Calculated properties

DFT-PBEsol run on B2 AuZn in Pm-3m (remark: without LO-TO splitting) finished: highest-frequency Γ mode without LO–TO splitting = 144 cm-1
DFT (LDA) run on NaPd in Fd-3m, cubic (remark: doubtful) finished: average DOS within approximately ±0.2 eV of the Fermi level = 0.345 states/eV per atom
DFT-PBE run on Hf2TiZrN4 in I-4m2 finished: mean atomic volume = 11.4 A^3/atom
DFT-PBEsol run on Al2CuNi in P4/mmm, tetragonal finished: bulk modulus K = 153 GPa
rVV10 run on cristobalite-like BO4P finished: mean atomic volume = 10.6 A^3/atom [measured: volume 10.38 Å³/atom (diffraction)]
PET-OMAD-S (machine-learned potential) run on Be4S3Se in P-43m, cubic finished: isotropic aggregate VS = 4.489 km s⁻¹, elastic Debye temperature θD = 602.1 K
DFT-PBEsol run on AsNaZn in P4/nmm, tetragonal, (001)-plane biaxial strain: -1.5% finished: perpendicular strain ε⊥ along the (001) normal = 0.951 %
DFT-PBEsol run on Al2IrRh in P4/mmm, tetragonal (remark: without LO-TO splitting) finished: highest-frequency Γ mode without LO–TO splitting = 343 cm-1
DFT-PBEsol run on C6Y in Pm-3m, cubic finished: average DOS within approximately ±0.2 eV of the Fermi level = 0.214 states/eV per atom
GLLB-SC run on InP, uniaxially strained by -2.25% along [001] finished: calculated band gap = 1.38 eV [measured: unstrained InP (zincblende, F-43m): band gap 1.42 eV (direct)]
revTPSS run on B2NAs in P-4m2, at 9 GPa finished: mean atomic volume = 9.2 A^3/atom
DFT-PBEsol run on Ge, (001)-plane biaxial strain: -1.5% finished: density ρ = 5.390 g cm⁻³, mean nearest-neighbor separation = 2.441 angstrom, smallest first-neighbour distance of germanium = 2.441 angstrom, longest Ge–X distance (X = first-shell neighbor) = 2.441 angstrom, perpendicular strain ε⊥ along the (001) normal = 1.130 % [measured: unstrained Ge (α, Fd-3m): density 5.32 g/cm³]
DFT-PBEsol run on alpha-Zr, +2% biaxial strain in (0001), no Poisson relaxation finished: average DOS within approximately ±0.2 eV of the Fermi level = 1.014 states/eV per atom, Fermi-surface average of vF = 2.880 10⁵ m/s, polarization-averaged intraband plasma energy = 3.983 eV, ħω_p,ab = 3.872 eV, Drude plasma frequency for light polarized along c = 4.198 eV, ρ0λ averaged over transport directions = 13.80 10⁻¹⁶ Ω m²
DFT-PBEsol run on CrB-type BNi finished: electrical resistivity at 300 K = 10.2 μΩ cm [measured: resistivity 50 μΩ cm (298 K)]
DFT-PBE run on BaCO3 in R3m, rhombohedral, uniaxially strained by +3% along [0001] finished: mean atomic volume = 15.9 A^3/atom [measured: unstrained BaCO3 (Pnma): volume 15.19 Å³/atom (diffraction)]
DFT-PBEsol run on AlAs2B in R3m, rhombohedral, (0001)-plane biaxial strain: -0.75% finished: isotropic aggregate VS = 3.751 km s⁻¹, elastic Debye temperature θD = 472.7 K
DFT-PBE run on zinc-blende SZn in F-43m, cubic finished: electron effective mass m* = 0.17 m₀ [measured: electron mass 0.34 m_e (zincblende, average mass at zone centre)]
DFT-PBE run on CHfNbSi in P4/mmm, tetragonal finished: enthalpy of formation = -0.11 eV per atom
DFT-r2SCAN run on γ-HZr in P42/mmc, tetragonal, +0.75% [001]/[100] shear strain finished: average DOS within approximately ±0.2 eV of the Fermi level = 0.437 states/eV per atom, Fermi-surface average of vF = 3.449 10⁵ m/s, polarization-averaged intraband plasma energy = 3.923 eV, ρ0λ averaged over transport directions = 13.99 10⁻¹⁶ Ω m², strain energy per atom = 0.144 meV/atom, σ_shear = 0.480 GPa
DFT-PBE run on AlAs, uniaxially strained by +3% along [001] (remark: without LO-TO splitting) finished: highest-frequency Γ mode without LO–TO splitting = 344 cm-1 [measured: unstrained AlAs (zinc blende, F-43m): highest zone-centre phonon 363 cm⁻¹ (Raman)]
GLLB-SC run on BaMg2Sb2 in P-3m1, trigonal finished: electron effective mass m* = 0.34 m₀
DFT-r2SCAN run on rock-salt ScSb in Fm-3m finished: λe-ph = 0.095, electron mean free path at room temperature = 30.88 nm
DFT-r2SCAN run on rock-salt ILi, external pressure of 0.5 GPa finished: cell parameter a = 5.951 angstrom, density ρ = 4.219 g cm⁻³, mean nearest-neighbor separation = 2.975 angstrom, smallest first-neighbour distance of lithium = 2.975 angstrom, longest Li–X distance (X = first-shell neighbor) = 2.975 angstrom, relative volume variation = -2.202 % [measured: ILi (B1, Fm-3m) at ambient pressure: density 4.06 g/cm³; ILi (rock salt, Fm-3m) at ambient pressure: a = 6 Å (X-ray diffraction)]
DFT-PBEsol run on AgAl5Ta2 in P4/mmm, tetragonal finished: average DOS within approximately ±0.2 eV of the Fermi level = 0.579 states/eV per atom, Hill shear modulus = 74.43 GPa, E_Hill = 189.0 GPa, elastic modulus C11 = 201.8 GPa, elastic modulus C12 = 130.7 GPa, elastic modulus C13 = 87.09 GPa